{"compound": "GeSi3C3Sn", "space_group": "R3m", "method": "DFT-PBEsol", "mean atomic volume [Å^3/atom]": 14}
{"compound": "defect chalcopyrite HgGa2Se4", "space_group": "I-4", "method": "DFT-r2SCAN", "mean atomic volume [Å^3/atom]": 26}
{"compound": "Ge7Si5", "space_group": "P3m1", "method": "DFT-r2SCAN", "mean atomic volume [Å^3/atom]": 22}
{"compound": "W2MoReSe8", "space_group": "P3m1", "system": "(10-10) plane strained biaxially by -1.5%", "method": "PBE+D3(BJ)", "mean atomic volume [Å^3/atom]": 19}
{"compound": "LaErPAs", "space_group": "R3m", "system": "+0.5% uniaxial strain along [0001]", "method": "SevenNet-0 (machine-learned potential)", "mean atomic volume [Å^3/atom]": 26}
{"compound": "CuBiOCl2", "space_group": "Cmcm", "method": "r2SCAN+D3(BJ)", "mean atomic volume [Å^3/atom]": 19}
{"compound": "Zn2InGaO5", "space_group": "P63/mmc", "method": "DFT-PBEsol", "mean atomic volume [Å^3/atom]": 12}
{"compound": "Ta2O5", "space_group": "Cm", "method": "SevenNet-0 (machine-learned potential)", "mean atomic volume [Å^3/atom]": 13, "experimental value": "Ta2O5 (Pmmm): volume = 12.73 Å³/atom (diffraction)"}
{"compound": "zinc-blende SiGe", "space_group": "F-43m", "method": "MS2", "mean atomic volume [Å^3/atom]": 21}
{"compound": "La2BiScO6", "space_group": "P4/mmm", "method": "DFT-PBEsol", "mean atomic volume [Å^3/atom]": 15}
{"compound": "Cs4TiGeCl12", "space_group": "R-3m", "method": "DFT-PBEsol", "mean atomic volume [Å^3/atom]": 30}
{"compound": "MgCdZn4O6", "space_group": "P3m1", "method": "revPBE", "mean atomic volume [Å^3/atom]": 13}
{"compound": "TiF", "space_group": "Fm-3m", "system": "at 10 GPa", "method": "DFT (LDA)", "mean atomic volume [Å^3/atom]": 10}
{"compound": "TiMo", "space_group": "R-3m", "method": "DFT-PBEsol", "mean atomic volume [Å^3/atom]": 16}
{"compound": "cubic CsSnBr3", "system": "(001) plane strained biaxially by +0.8%", "method": "DFT-PBEsol", "mean atomic volume [Å^3/atom]": 39}
{"compound": "InSbSe3", "space_group": "R3m", "system": "(0001) plane strained biaxially by +0.75%", "method": "r2SCAN+D3(BJ)", "mean atomic volume [Å^3/atom]": 26}